formula  space group  case  measured  method  remark  maximum zone-center phonon frequency (no LO-TO splitting) [cm-1]
zinc telluride  P6_3mc, no. 186  at 2 gigapascals  ZnTe (zinc blende, F-43m) at ambient pressure: highest zone-centre phonon 177 cm⁻¹ (single crystal, 300 K, off-resonance Raman)  PBEsol  without LO-TO splitting  211
Y3Fe2Zn  P4/mmm, no. 123  -  -  r2SCAN  doubtful: it relaxed to a cell whose proportions differ from the given one's by over 8%; without LO-TO splitting  187
ScAuAg  I4mm, no. 107  uniaxial strain ε = +1% along [110]  -  HSE06  without LO-TO splitting  218
TiSi2C3  P6_3mc, no. 186  -  -  SOGGA11  without LO-TO splitting  869